Calculated properties

Within r²SCAN, LiVS2 (lithium vanadium disulfide) (#164) is found to have a V/N of 16 A^3/atom. Experimentally, it has a volume of 15.19 Å³/atom (diffraction).
Within r2SCAN+rVV10, PtHg2K2Cl8 (#12) is found to have a V/N of 26 A^3/atom.
CeNCl (R-3m) was studied in r2SCAN+rVV10, where its V/N equals 20 A^3/atom.
A random alloy of ZnSi(As0.625P0.375)2 (#122) was studied in r²SCAN, where its V/N equals 20 A^3/atom.
Within r²SCAN, a random alloy of Mg(Ta0.25Bi0.75)2O6 (#136) is found to have a V/N of 12 A^3/atom.
Within r²SCAN, a random alloy of Co21Ga1.5Hf0.5B6 (#225) is found to have a V/N of 10 A^3/atom.
Within r2SCAN+U, TiV15O24 (P1) is found to have a V/N of 10 A^3/atom.
Pt2SbTe2 (P63/mmc) was studied in r2SCAN+rVV10, where its V/N equals 23 A^3/atom.
Within r²SCAN, a random alloy of Cu2Cd0.25Mn0.75SiS4 (#31) is found to have a V/N of 19 A^3/atom.
Within r²SCAN, a random alloy of CuAl0.5B0.5Se2 (#122) is found to have a V/N of 19 A^3/atom.
Within r2SCAN+rVV10, HgCuSeBr (#51) is found to have a V/N of 25 A^3/atom. In the lab, it shows a volume of 25.45 Å³/atom (diffraction).
SnEuP (#129) was studied in r2SCAN+rVV10, where its V/N equals 26 A^3/atom. Measurements on SnEuP (P4/nmm) find a volume of 26.73 Å³/atom (diffraction).
A random alloy of Cu3Sb0.5As0.5S4 (I-42m) was studied in r²SCAN, where its V/N equals 19 A^3/atom.
Within r²SCAN, a random alloy of (Ga0.875Ag0.125)2O3 (#12) is found to have a V/N of 11 A^3/atom.
CoAg2F6 (#136) was studied in r2SCAN+U, where its V/N equals 14 A^3/atom.
A random alloy of CdSe0.932O0.068 (#186) was studied in r2SCAN+rVV10, where its V/N equals 27 A^3/atom.
Within r2SCAN+U, a random alloy of (V0.125Ga0.875)2O3 (#167) is found to have a V/N of 10 A^3/atom.
Within r2SCAN+rVV10, TlH2SI (Pmma) is found to have a V/N of 29 A^3/atom.
Within r2SCAN+U, BiFeO3 (BFO) (#160) is found to have a V/N of 13 A^3/atom. As measured, BiFeO3 (R3c) has a volume of 12.47 Å³/atom (295 K, diffraction).
CaFe2Cl6 (C2/m) was studied in r2SCAN+U+rVV10, where its V/N equals 24 A^3/atom.
Within r²SCAN, wurtzite zinc sulphide (#186) is found to have a V/N of 20 A^3/atom. Experimentally, it has a volume of 19.81 Å³/atom (diffraction).
beta-berlinite (aluminium phosphate) was studied in r²SCAN, where its V/N equals 14 A^3/atom. As measured, AlPO4 (P3121) has a volume of 12.89 Å³/atom (diffraction).
A random alloy of V0.75Mn0.25B2 (#191) was studied in r²SCAN, where its V/N equals 8 A^3/atom.
A random alloy of CuIn0.233Sc0.767O2 (#166) was studied in r²SCAN, where its V/N equals 13 A^3/atom.